1. Rh8CuNi (P4/mmm): MS-PBEl density of states within about 0.2 eV of the Fermi level 1.277 states/eV per atom
2. TiNb3CN3 (R3m), (10-10)-plane biaxial strain: -1.5%: PBEsol volume 10 Å³ per atom
3. ordered ZnSiP0.5SbAs0.5 (C2), (001)-plane biaxial strain: +3%: r2SCAN volume 25 Å³ per atom
4. Ni2CuTi5 (Imm2): r2SCAN formation energy -0.1 eV per atom
5. ScIrTiSi2 (C2/m): vdW-DF2 density of states within about 0.2 eV of the Fermi level 0.501 states/eV per atom
6. BaSrCuO2F2 (Cmcm): r2SCAN density 5.456 g/cm³, mean distance to the nearest neighbour 2.304 Å, lattice constant a 5.711 Å, lattice constant c 5.673 Å, mean distance from the Ba site to its 8 nearest neighbours 2.657 Å
7. Ba2Sr2LiZn (Amm2): vdW-DF2 (remark: doubtful: it includes the strain energy of another functional's geometry) formation energy -0.1 eV per atom
8. Fe5Al4Ge (P4/mmm): MACE-MPA-0 (machine-learned potential) lowest optical phonon at the zone centre (negative if imaginary) 99.39 cm⁻¹
9. Ni4CuAgIn6 (P2/m), +2.4% uniaxial strain along [100]: vdW-DF2 computed band gap 0.0 eV
10. C2Cl2FNS (P212121), +3.6% biaxial strain in the (001) plane, other dimensions held: r²SCAN+D3(BJ) energy relative to the unstrained cell 2.506 meV/atom, mean in-plane stress, positive in tension 0.477 GPa
11. B-tantalum pentoxide: PBEsol computed smallest direct gap 3.287 eV [experiment: Ta2O5 (Amm2): band gap 4.0 eV (powder, diffuse reflectance)]
12. Ba2CaRuSe6 (I4/m), biaxially strained by +2.4% in the (001) plane, cell otherwise fixed: HSE06 largest spin moment on one atom 0.027 μB
13. Fe3Sn (P6_3/mmc), biaxially strained by +1% in the (10-10) plane, cell otherwise fixed: HSEsol computed band gap 0.0 eV
14. Yb4SiSe3 (Pmmm): HSE06 (remark: doubtful: it includes the strain energy of another functional's geometry) energy relative to the I4/mmm order -21.65 meV/atom
15. C11H8BrN3O (P-1): HSE06+D3 computed band gap 3.2 eV
16. Sc2InSbO6 (R3), in the unit cell of Sc2BiSbO6: SevenNet-0 (machine-learned potential) elastic constant C44 23.68 GPa, Poisson's ratio (Hill average) 0.196, longitudinal speed of sound in a polycrystal 4.200 km/s, transverse speed of sound in a polycrystal 2.583 km/s, elastic Debye temperature 346.5 K